DFT results

tetragonal Ga5PAs4 [I-4m2] | MS1 | cell volume per atom 22.5 Å^3/atom
tetragonal Sn3Ge5 [P-4m2], +1.5% equibiaxial strain in (110) | HSE06 | cell volume per atom 27.8 Å^3/atom
Mg2Pb2SnS5 [R3m], at 2 GPa | r²SCAN | cell volume per atom 22.0 Å^3/atom
orthorhombic Ag2ZnGa [Fmmm] | PET-MAD-S 1.6 (machine-learned potential) | cell volume per atom 16.2 Å^3/atom
rhombohedral lanthanum yttrium oxide [R-3] | WC | cell volume per atom 15.8 Å^3/atom
LaPdBi2 [P4/nmm] | r²SCAN | cell volume per atom 27.6 Å^3/atom
cubic LiLuNiSn [F-43m], -2% equibiaxial strain in (001) | HSE06 | cell volume per atom 16.3 Å^3/atom
TiAs [P63/mmc], at 5 GPa | LAK | cell volume per atom 17.1 Å^3/atom
MgGa3O [Pm-3m] | r²SCAN+rVV10 | cell volume per atom 17.2 Å^3/atom
hexagonal TiPtIn [P6_3/mmc] | r²SCAN+rVV10 | cell volume per atom 17.1 Å^3/atom
monoclinic Ba3RhO6 [C2/m] | MACE-MPA-0 (machine-learned potential) (remark: not the ground state) | cell volume per atom 17.5 Å^3/atom
orthorhombic lanthanum indate, -2.25% [100] uniaxial strain | PBEsol | cell volume per atom 13.8 Å^3/atom; vs experiment: unstrained LaInO3 (Pnma): volume = 13.97 Å³/atom (295 K, diffraction)
cubic YZrZn4 [F-43m] | AM05 | cell volume per atom 17.2 Å^3/atom
2H-vanadium ditelluride [P6_3/mmc] | rVV10 | cell volume per atom 26.4 Å^3/atom; vs experiment: VTe2 (C2/m): volume = 24.47 Å³/atom (diffraction)
InBi [F-43m] | PBEsol+D3(BJ) | cell volume per atom 36.3 Å^3/atom; vs experiment: InBi (P4/nmm): volume = 29.88 Å³/atom (diffraction)
orthorhombic Pb3ZnSeTe3 [Amm2] | r²SCAN | cell volume per atom 33.1 Å^3/atom
Ti3RuAg4 [P4/mmm] | PBEsol | cell volume per atom 15.8 Å^3/atom
Mg2Ti3Ag [P4/mmm] | r²SCAN (remark: doubtful) | cell volume per atom 18.7 Å^3/atom
tetragonal Pb4ZnS3Se2 [I4mm] | r²SCAN | cell volume per atom 26.4 Å^3/atom
zinc-blende mercury telluride, -2.4% equibiaxial strain in (001) | r²SCAN | cell volume per atom 35.0 Å^3/atom; vs experiment: unstrained HgTe (F-43m): volume = 33.70 Å³/atom (diffraction)
monoclinic Li2MgSnSe2Te2 [C2] | HSE06 | cell volume per atom 28.8 Å^3/atom
orthorhombic InAl3P2Sb2 [Cmm2] | r²SCAN | cell volume per atom 25.9 Å^3/atom
tetragonal Li2TlI3 [P-4m2], P = 2 GPa | SCAN | cell volume per atom 31.5 Å^3/atom
cubic Ti6In2O [Fm-3m] | r²SCAN | cell volume per atom 16.1 Å^3/atom
monoclinic LuWO4 [P2/c] | HSE06 | cell volume per atom 11.9 Å^3/atom
tetragonal potassium niobate [P4mm], -4.5% [001] uniaxial strain | PET-MAD-S 1.6 (machine-learned potential) | cell volume per atom 12.7 Å^3/atom; vs experiment: unstrained KNbO3 (P4mm): volume = 12.98 Å³/atom (diffraction)
MgSe [P42/mnm] | LDA | cell volume per atom 27.1 Å^3/atom
orthorhombic PbSn2Se3 [Immm] | PBEsol | cell volume per atom 27.0 Å^3/atom
cadmium silicon phosphide chalcopyrite, +1.5% [100] uniaxial strain | r²SCAN | cell volume per atom 21.3 Å^3/atom
tetragonal MoTa2NbC4 [P4/mmm] | SevenNet-l3i5 (machine-learned potential) | cell volume per atom 11.1 Å^3/atom
Cu3Au-type MnNi3, +1% [110] uniaxial strain | PET-OMat-S (machine-learned potential) | cell volume per atom 11.3 Å^3/atom; vs experiment: unstrained MnNi3 (Pm-3m): volume = 11.60 Å³/atom (diffraction)
trigonal SnSi3 [P3m1] | GFN1-xTB (tight binding) | cell volume per atom 24.1 Å^3/atom